Computed values

When AlB2-type MgB2 (P6/mmm) is calculated with SCAN, the C33 is 275 GPa, the C44 is 75.2 GPa and the C66 is 198 GPa. When β-GaS (P63/mmc) is calculated with r2SCAN+D3, the C33 is 37.0 GPa, the C44 is 9.7 GPa and the C66 is 45.8 GPa. Measurements on GaS (P63/mmc) find a C33 of 36 GPa, a C44 of 8 GPa (295 K, ultrasound) and a C66 of 44.3 GPa (Brillouin scattering by Polian et al.). We ran PBE+D3 on PbFCl-type SrClF and found that its C33 is 75.8 GPa, its C44 is 26.9 GPa and its C66 is 29.6 GPa. When SrClF (P4/nmm) is measured, the C33 is 76.8 GPa (ultrasonic and Brillouin scattering), the C44 is 28.7 GPa (ultrasonic and Brillouin scattering) and the C66 is 31.5 GPa (ultrasonic and Brillouin scattering). When C15 ZrCr₂ is calculated with PBE, the C33 is 249 GPa, the C44 is 58.4 GPa and the C66 is 58.4 GPa. We ran HSE06+D3 on CsCl-type TlBr and found that its C33 is 42.6 GPa, its C44 is 10.9 GPa and its C66 is 10.9 GPa. Experimentally, TlBr (Pm-3m) has a C44 of 7.56 GPa (cubic, single crystal, 293 K). We ran optB86b-vdW on Ca₂CuO₃ (No. 71) and found that its C33 is 272 GPa, its C44 is 104 GPa and its C66 is 40.3 GPa. When chalcopyrite ZnSiP₂ is calculated with r2SCAN+D3, the C33 is 152 GPa, the C44 is 78.9 GPa and the C66 is 76.7 GPa. When Fe₄O₅ (No. 63) is calculated with RPBE, the C33 is 200 GPa, the C44 is 52.3 GPa and the C66 is 50.9 GPa. When diaspore (AlO(OH)) (No. 62) is calculated with BLYP, the C33 is 219 GPa, the C44 is 88.9 GPa and the C66 is 111 GPa. When orthorhombic FeSe₂ is calculated with revTPSS, the C33 is 246 GPa, the C44 is 73.1 GPa and the C66 is 124 GPa. We ran r2SCAN+rVV10 on Ca(OH)₂ (No. 164) and found that its C33 is 54.9 GPa, its C44 is 15.2 GPa and its C66 is 38.1 GPa. Experiment gives it a C33 of 35.4 GPa (single crystal, Brillouin scattering), a C44 of 12 GPa (single crystal, Brillouin scattering) and a C66 of 35 GPa (single crystal, Brillouin scattering). When Ca₄LaO(BO₃)₃ (No. 8) is calculated with LAK, the C33 is 163 GPa, the C44 is 33.9 GPa and the C66 is 51.5 GPa.